{"formula": "(110)-oriented cubic TiVWMn surface", "sg": "#216", "case": "4.2 Å thick film", "xc": "PBEsol+DMFT", "calculated band gap [eV]": 0.00}
{"formula": "monoclinic CuZnP2O7", "sg": "#5", "case": "F-on-O substitution (site 1 of 4), 1 of 28 replaced", "xc": "BEEF-vdW", "remark": "doubtful: the cell's symmetry or starting geometry may have kept it from a lower structure", "calculated electronic gap between occupied and empty levels [eV]": 0.000}
{"formula": "orthorhombic LaTi7Ni4", "sg": "#44", "case": "widely separated impurity pair", "xc": "DFT (LDA)", "DOS near E_F (about ±0.4 eV) [states/eV per atom]": 1.503}
{"formula": "triclinic Nb2W2Se7Te", "sg": "#1", "case": "S-on-Se substitution (site 3 of 7), 1 of 14 replaced", "xc": "GFN1-xTB (tight binding)", "DOS near E_F (about ±0.4 eV) [states/eV per atom]": 0.633}
{"formula": "monoclinic SnGe5SSe5", "sg": "#6", "case": "neutral Se vacancy defect (site 5 of 5), calculated in a cell of 24 atoms", "xc": "DFT-r2SCAN", "mean outward relaxation of the nearest neighbours around the defect [Å]": -0.100, "maximum displacement of a host atom from its unrelaxed position [Å]": 0.884}
{"formula": "monoclinic MgYRh2Si2", "sg": "#12", "xc": "DFT-PBEsol", "DOS near E_F (about ±0.4 eV) [states/eV per atom]": 0.450}
{"formula": "tetragonal IrCuIn4", "sg": "#123", "case": "neutral Cu vacancy defect, 24-atom supercell, elemental reference states", "xc": "DFT-r2SCAN", "ΔE_f [eV]": 0.34}
{"formula": "monoclinic Al6AsSb5", "sg": "#8", "case": "neutral Sb vacancy defect (site 3 of 5), 48-atom supercell, elemental reference states", "xc": "DFT-HSE06", "remark": "doubtful: it includes the strain energy of another functional's geometry", "ΔE_f [eV]": 4.09}
{"formula": "WRu2Zn", "sg": "Fm-3m", "case": "(110) surface, 8.6 Å film", "xc": "DFT-HSE06", "calculated band gap [eV]": 0.00}
{"formula": "(010)-oriented monoclinic Cu2HgSiS3Se surface", "sg": "#8", "case": "15.5 Å thick film", "xc": "WC", "electron affinity (EA) [eV]": 4.78}
{"formula": "(10-10)-oriented trigonal MoVC2 surface", "sg": "#164", "case": "5.0 Å thick film", "xc": "DFT-HSE06", "calculated band gap [eV]": 0.00}
{"formula": "rhombohedral MgTe", "sg": "#166", "case": "neutral He in an interstitial position, calculated in a cell of 28 atoms", "xc": "DSH", "calculated width of the largest electronic gap close to E_F [eV]": 3.416, "calculated electronic gap between occupied and empty levels [eV]": 3.416, "measured": "undoped MgTe (F-43m): band gap = 3.67 eV (2 K)"}
{"formula": "Hf2TiIrO8", "case": "(010) surface slab, t_film ≈ 10 Å, surface ∥ parent {110}_tet, S replacing the outermost O", "xc": "DFT-r2SCAN", "DOS near E_F (about ±0.2 eV) [states/eV per atom]": 0.224, "near-E_F spin polarization [%]": -96.44, "maximum spin magnetic moment on a single atom [μ_B]": 0.529}
{"formula": "(110)-oriented tetragonal Zr3Ag5 surface", "sg": "#123", "case": "7.1 Å thick film", "xc": "HISS", "electron work function [eV]": 4.09}
{"formula": "rhombohedral InGeTe", "sg": "#166", "xc": "PBEsol+D3(BJ)", "ΔH_f [eV per atom]": -0.13}
{"formula": "(10-11)-oriented rhombohedral Ag2Cu2In surface", "sg": "#166", "case": "10.0 Å thick film", "xc": "DFT-PBEsol", "DOS near E_F (about ±0.2 eV) [states/eV per atom]": 0.303}